Calculations on the (010) ordered Mg0.5Zn0.5O surface (Cm, #8) (slab thickness = 8.3 Å) with PBE yield a computed smallest direct gap of 2.060 eV. In experiments on Mg0.5Zn0.5O (alloy, P63mc), the band gap is 4.5 eV (film).

With PBEsol, we obtain for a bismuth-on-silicon substitution (Bi_Si) in stishovite (SiO2) (P42/mnm, #136) (1 out of 8) (remark: doubtful) a net spin moment of the cell of 0.498 μB and a largest spin moment on one atom of 0.135 μB.

With LAK, we obtain for the (11-20) Mg2CdZnS4 surface (R-3m, #166) (slab thickness = 7.4 Å) an ionization energy of 5.57 eV.

Calculations on WMoC (P3m1) with PBEsol yield a volume of 12.3 Å³/atom.

With LDA, we obtain for a cadmium-on-aluminum substitution (Cd_Al) in AlN (1 out of 18) a substitution energy of 6.23 eV.

Calculations on the (11-20) surface of In2AlSb2As (P3m1) (8.9 Å film) with PBE+D3 yield an ionization energy of 4.79 eV.

With PBE, we obtain for a silicon-on-phosphorus substitution (Si_P) in ordered GaAs0.75P0.25 (P-43m, #215) (1 out of 4) a computed widest gap near the Fermi level of 0.827 eV and a computed gap between filled and empty levels of 0.000 eV. Measurements on GaAs0.75P0.25 (alloy, F-43m) find a band gap of 1.72 eV (film, photoluminescence).

Calculations on the (010) surface of MgLa6In (Cm) (9.4 Å film) with PBE yield a mean distance to the nearest neighbour of 3.379 Å, a distance between the film's outermost nuclei of 7.469 Å and a shortest distance between two atoms of 3.275 Å.

Calculations on AgFeAs (P4/nmm, #129) with r2SCAN (remark: doubtful) yield a density of states within about 0.2 eV of the Fermi level of 0.400 states/eV per atom.

With PBE, we obtain for the (100) surface of Pt2GeSi (Pmn21) (7.3 Å film) a density of states within about 0.2 eV of the Fermi level of 0.440 states/eV per atom.

With GFN1-xTB (tight binding), we obtain for AlGa5As6 (P31m, #157) a volume of 23.6 Å³/atom.

Calculations on Hf3Zr2S9Se (Cm, #8) with r²SCAN+D3(BJ) yield a volume of 22.8 Å³/atom.

Calculations on the (100) surface of TiPdSi2 (Pmn21) (5.9 Å film) with PW91 (remark: doubtful: it includes the strain energy of another functional's geometry) yield a surface energy of 1.08 J/m2.

Calculations on the (11-20) surface of CdZnTe2 (R3m) (4.4 Å film) with PBEsol yield an ionization energy of 5.40 eV.

With PBE+D3(BJ), we obtain for a free-standing 2D crystal of Ge2CO2 (I-4m2, #119) (1-layer) a cleavage energy of 0.37 J/m2.

With PBE, we obtain for a neutral interstitial nitrogen atom (N_i) in PtCuAl3 (P3m1, #156) (supercell of 30 atoms) a density of states within about 0.4 eV of the Fermi level of 0.203 states/eV per atom.

Calculations on In2GaAl3P6 (Cm, #8) with PW91 (remark: doubtful: it includes the strain energy of another functional's geometry) yield an energy of mixing from GaAlP2 and InAlP2 in the R3m structure of -0.744 meV/atom.

With MACE-MPA-0 (machine-learned potential), we obtain for InAl4GaN6 (Cm) a bulk modulus of 174 GPa.

With r²SCAN+SOC, we obtain for La3Ce (Pm-3m, #221) a computed band gap of 0.00 eV.

With LDA, we obtain for AlYO3 (P3m1, #156) a volume of 11.4 Å³/atom. Experiment gives AlYO3 (P63/mmc) a volume of 12.34 Å³/atom (diffraction).

With PBE0, we obtain for InAs a computed band gap of 1.03 eV. Experiment gives InAs (F-43m) a band gap of 0.36 eV (zinc blende).

With PET-MAD-S 1.6 (machine-learned potential), we obtain for a neutral N vacancy (next to 6 Ti) in ZrTi3N4 (Pm-3m) (32-atom cell, from the pure elements) a defect formation energy of 2.62 eV.

With PBEsol, we obtain for spinel FeIn2S4 a computed band gap of 0.00 eV. In the lab, FeIn2S4 (alloy, Fd-3m) shows a band gap of 1.46 eV (20 K, optical transmission).

With PBEsol, we obtain for a film with its surfaces parallel to the (110) planes of PdAu (around 10 Å thick, {100} surface in the parent cubic setting, substitutional Pt on the outermost Au sites) a density of states within about 0.2 eV of the Fermi level of 1.463 states/eV per atom.

Calculations on neutral antisite platinum on the silicon sublattice (Pt_Si) in Mg2PtSi (P63/mmc, #194) (32-atom cell, chemical potentials of the pure elements) with SCAN (remark: doubtful: it includes the strain energy of another functional's geometry) yield a defect formation energy of -0.34 eV.

Calculations on a film with its surfaces parallel to the (10-10) planes of CsY (around 8 angstroms thick, outermost cesium swapped out for rubidium) with PBEsol yield a work function of 2.34 eV.

Calculations on neutral antisite yttrium on the niobium sublattice (Y_Nb) (6-fold site) in YScNb2O8 (P2, #3) (supercell of 24 atoms) with SCAN yield a net spin moment of the cell of 2 μB and a largest spin moment on one atom of 0.300 μB.

Calculations on the (11-20) PbHCl surface (P63/mmc, #194) (slab thickness = 7.8 Å) with PBE (remark: doubtful: it includes the strain energy of another functional's geometry) yield a surface energy of 0.07 J/m2.

With r2SCAN, we obtain for the (11-20) ordered Ga0.5Al0.5P surface (P3m1, #156) (slab thickness = 3.8 Å) an electron affinity of 3.71 eV.

Calculations on the (11-20) surface of delafossite CuGaO2 (R-3m) (8.9 Å film) with r²SCAN+D4 yield a computed band gap of 1.00 eV. Experimentally, bulk CuGaO2 (R-3m) has a band gap of 2.55 eV (powder, optical absorption).

Calculations on a film with its surfaces parallel to the (100) planes of LaFeSi (film thickness ~8 Å, plane indexed on the ordered lattice, Y replacing the outermost La atoms) with optB88-vdW yield a net moment of 0.37 μB/atom.

Calculations on the (010) TiRuO4 surface (Cmmm, #65) (slab thickness = 13.2 Å) with PBEsol yield a net moment of 0.13 μB/atom.